crystal	symmetry	case	method	computed smallest direct gap [eV]	observed
LaScO3	R-3c	at 6 GPa	HSEsol	5.803	LaScO3 (Pnma) at ambient pressure: band gap 6.0 eV (onset of optical conductivity)
cubic SrTiO3	Pm-3m	-	HSEsol	3.654	smallest direct gap 3.74 eV (photoelectrolysis quantum efficiency)
RbNaMgF4	P4/mmm	-	LDA	4.907	-
3R-InSe	-	-	WC	0.184	smallest direct gap 1.35 eV (rhombohedral)
In6AlGaS8	Amm2	-	rSCAN	1.116	-
WMoS2Se2	P3m1	(0001) in-plane biaxial strain of +1.5%, no out-of-plane cell relaxation	optB86b-vdW	1.304	WMoS2Se2 (alloy, P63/mmc): optical gap 1.74 eV (nanostructure, UV-Vis absorbance)
cotunnite HfO2	-	-1.5% equibiaxial strain in (100)	HSE06@PBE	4.976	unstrained HfO2 (phase not stated): smallest direct gap 5.9 eV
PbTiO3	R3m	-	mBJ	2.697	-
ZnAl2SiO6	P-3m1	-	optB88-vdW	0.614	-
BC2N	Pmm2	-	LDA	1.896	-
K4SbTaO6	P3	-3% axial strain in the [0001] direction	HSE06@PBE	4.456	-
AgNbO3	Cmcm	+1% axial strain in the [001] direction	HSE06@PBE	2.890	AgNbO3 (Pbcm): optical gap 2.8 eV (roughly, at an unstated temperature, by optical absorption, on a polycrystal)
ZnO	F-43m	-	GW (G₀W₀@PBE)	1.727	band gap 3.27 eV (zinc blende)
MgCdZn2O4	P3m1	-1% equibiaxial strain in (11-20)	PBE	0.623	-
GaAlPSb	R3m	-	r2SCAN	0.735	-
Mg2AlTaO6	P4/mmm	-	PBEsol	2.506	-